Within r2SCAN, MgSb2S4 (space group Pnma) is found to have a formation enthalpy of -0.69 eV per atom.

Within r2SCAN+rVV10, CaIn2S4 (space group Fddd) is found to have a formation enthalpy of -1.23 eV per atom.

Within HSE06, BP (space group P63mc) is found to have a formation enthalpy of -0.49 eV per atom. As measured, BP (cubic, F-43m) has a formation enthalpy of -115.5 kJ/mol (298 K).

Within r2SCAN, FeCu (space group P4/nmm) is found to have a formation enthalpy of 0.12 eV per atom. As measured, FeCu (alloy, Fm-3m) has a formation enthalpy of 25.99 kJ/mol, or 0.1347 eV/atom (DSC heat of decomposition into Fe and Cu).